fluorite CdF$_{2}$ (#225) by HSE06 -> theoretical E$_{g}$ (direct) 5.71 eV; vs experiment: smallest direct gap = 8.7 eV
spinel In$_{2}$CdO$_{4}$ (#227) by optB86b-vdW -> atomic volume 14.1 A^3/atom; vs experiment: volume = 13.75 Å³/atom (diffraction)
L12 Pt$_{3}$Co by vdW-DF3-opt2 -> spin moment at the Co site 1.96 Bohr magnetons, spin moment at the Pt site 0.32 Bohr magnetons; vs experiment: ordered moment = 1.64 μB (for Co, polarized neutron diffraction), ordered moment = 0.26 μB (for Pt, polarized neutron diffraction)
melilite-type CdSr$_{2}$Ge$_{2}$OS$_{6}$ by r²SCAN -> c-axis length 6.242 Å; vs experiment: c = 6.208 Å (single crystal, 296 K, single-crystal X-ray diffraction)
C40 VSi2 (P6422) by r2SCAN+D3 -> longitudinal sound speed 9.37 km s⁻¹, transverse sound velocity 5.94 km s⁻¹, θ$_{D}$ 843 K; vs experiment: longitudinal speed of sound = 8.757 km/s (ultrasonic), transverse speed of sound = 5.535 km/s (ultrasonic), Debye temperature = 560 K (calorimetric)
chalcopyrite GaAgS$_{2}$, geometry: r2SCAN by r2SCANh -> theoretical bandgap 2.22 eV; vs experiment: band gap = 2.76 eV (chalcopyrite)
C15 Al$_{2}$Sc (#227) by PET-OMATPES (a learned potential that was trained on r2SCAN), at its own relaxed structure and not DFT's -> formation energy from the elements -0.53 eV per atom; vs experiment: formation enthalpy = -141.6 kJ/mol (reaction calorimetry)
strontianite (SrCO3) (Pnma) by BEEF-vdW, Reuss's bound, as under hydrostatic pressure -> bulk modulus B 51 GPa; vs experiment: bulk modulus = 58 GPa (strontianite, isothermal, pressure derivative assumed 4, DAC compression)